Crystal & Space group & Method & Average volume per atom [A^3/atom] & observed \\
\hline
Sn₂CoZr₆ & P6̄2m, No. 189 & r2SCAN & 21.4 & - \\
Fe₃Tc₇ & P2₁, No. 4 & r2SCAN & 13.5 & - \\
Sc₃SiS₂ & C2/m, No. 12 & r2SCAN & 18.7 & - \\
Co₄SrO₈ & R3̄m, No. 166 & r2SCAN & 12.2 & - \\
Bi₄Sr₁₀O₃ & I4/mmm, No. 139 & r2SCAN+rVV10 & 29.0 & - \\
Nb4Rh & R-3m & r2SCAN & 17.1 & - \\
W₇Ba₈N₂₄S & P1, No. 1 & HSE06 & 16.7 & - \\
RuZr₃Si₃ & Pnma, No. 62 & r2SCAN & 17.0 & - \\
GeP (germanium monophosphide) & P6₃/mmc, No. 194 & r2SCAN & 23.1 & GeP (C2/m): volume = 20.75 Å³/atom (90 K, diffraction) \\
Cu2Si & Fm-3m & r2SCAN & 13.7 & - \\
C4N5S3 & P21/c & r2SCAN+rVV10 & 13.2 & volume = 13.66 Å³/atom (293 K, diffraction) \\
BeZn₃Se₄ & P4̄3m, No. 215 & HSE06+D3 & 20.6 & - \\
Al₂GaAs₃ & Cc, No. 9 & r2SCAN+rVV10 & 22.6 & - \\
In₂₃Sc₈Sr & P4/mmm, No. 123 & r2SCAN & 23.2 & - \\
Ti₁₆Hf₇RhO₄₈ & P1, No. 1 & r2SCAN & 11.4 & - \\
SnHg₆K₂ & P3̄m1, No. 164 & r2SCAN+rVV10 & 27.9 & - \\
SnTi₇Pb₈O₃₂ & Fmm2, No. 42 & HSE06 & 12.1 & - \\
Co3Pt7 & C2/m & r2SCAN & 14.2 & - \\
La6WO12 & R-3 & r2SCAN+rVV10 & 15.9 & - \\
MgCuF₅ & C2/c, No. 15 & r2SCAN & 11.6 & - \\
Cu₃IrLa₂ & Fmmm, No. 69 & r2SCAN & 20.9 & - \\
HfSc₂O₅ & Pnma, No. 62 & HSE06 & 12.1 & - \\
Bi₂Se₂S & R3̄m, No. 166 & vdW-DF3-opt2 & 27.8 & - \\
Li4Pd2Sn & P1 & r2SCAN+rVV10 & 15.4 & - \\